Calculated properties

We ran DFT-PBE on V2CrSi in P4_2/mmc and found that its D_calc is 6.09 g cm⁻³, its E_hull (compound itself excluded from the hull) is -5 meV per atom, its crystal binding energy relative to isolated atoms is 5.33 eV/atom and its DOS at E_F is 0.50 per eV per atom.
We ran DFT-PBE on Rb2MnCrO4 in I-4 and found that its D_calc is 4.06 g cm⁻³, its E_hull (compound itself excluded from the hull) is 95 meV per atom and its crystal binding energy relative to isolated atoms is 4.45 eV/atom.
We ran evGW0 from PBE on MgZnSi2P4 in Pc and found that its E_g^dir (evGW₀) is 2.55 eV.
When NaAl(CO3)2 in P-31c is calculated with DFT-r2SCAN, the volume per atom is 9.8 A^3/atom.
When SiO2 in R32 is calculated with DFT-r2SCAN, the volume per atom is 19.1 A^3/atom. In the lab, SiO2 (P3221) shows a volume of 12.56 Å³/atom (diffraction).
We ran r2SCAN+rVV10 on BiHgO2I in P4mm and found that its net magnetization is 0.00 Bohr magnetons per atom.
We ran r2SCAN+U+rVV10 on VTcBr6 in P4_2/m and found that its max. AM spin splitting is 0.58 eV, its mean altermagnetic band splitting is 0.164 eV and its energy of the lowest non-altermagnetic order relative to the lowest altermagnetic order is 0.6 meV per magnetic atom.
When Cs2Cd5Te6 in P-4m2 is calculated with DFT-HSE06, the calculated minimum direct band gap is 1.31 eV.
When K2InCrCl6 in R-3m is calculated with r2SCAN+U, the net magnetization is 0.00 Bohr magnetons per atom.
When EuB2O3F2 in P6_3cm is calculated with DFT-r2SCAN, the calculated minimum direct band gap is 2.57 eV.
We ran rev-vdW-DF2 on LiGeP in P63mc and found that its D_calc is 3.28 g cm⁻³ and its E_hull (compound itself excluded from the hull) is 44 meV per atom.
We ran DFT-r2SCAN on NiFeF6 in R-3 and found that its net magnetization is 0.00 Bohr magnetons per atom.
We ran DFT-r2SCAN on half-Heusler TiIrSb and found that its volume per atom is 19.3 A^3/atom.
When SrFeO2Cl in Pnna is calculated with DFT-r2SCAN, the volume per atom is 16.8 A^3/atom.
We ran scattering in proportion to the density of states in r2SCAN with spin-orbit coupling on Na3Li4Ca4Bi5 in I-4 (temperature: 300, doping: 20) and found that its n-type Seebeck coefficient S (n = 10²⁰ cm⁻³, T = 300 K, scattering rate ∝ DOS) is -26 uV/K and its Seebeck coefficient at 300 K and a hole concentration of 10²⁰ cm⁻³ (scattering rate proportional to the DOS) is 185 uV/K.
When ScMg3 in Pm-3m is calculated with DFT-PBEsol, the enthalpy of formation is -0.03 eV/atom.
We ran DFT-PBE on BaB2O3F2 in P321 and found that its net magnetization is 0.00 Bohr magnetons per atom.
When La3FeSb6 in Cmme is calculated with DFT-r2SCAN, the maximum local magnetic moment is 2.88 Bohr magnetons, the spontaneous magnetization is 0.00 T, the absolute spin polarisation at the Fermi level is 0.0 % and the ferromagnetic stabilization energy relative to the lowest competing magnetic order is -128 meV per magnetic atom.
When KLiSi2O5 in P2_1 is calculated with DFT-HSE06, the calculated minimum direct band gap is 6.46 eV.
When Ca6PtPbN2 in Fm-3m is calculated with DFT-r2SCAN, the net magnetization is 0.00 Bohr magnetons per atom.
We ran r2SCANh on PbTi2O6 in P-31m and found that its volume per atom is 11.3 A^3/atom.
When TlBiCdSe3 in R3m is calculated with r2SCAN+rVV10, the enthalpy of formation is -0.55 eV/atom.
We ran DFT-PBE on U3Fe3Sb4 in I-43d and found that its calculated VBM–CBM gap is 0.00 eV.
When Li2GeTeO6 in R3 is calculated with DFT-r2SCAN, the bulk modulus is 164 GPa.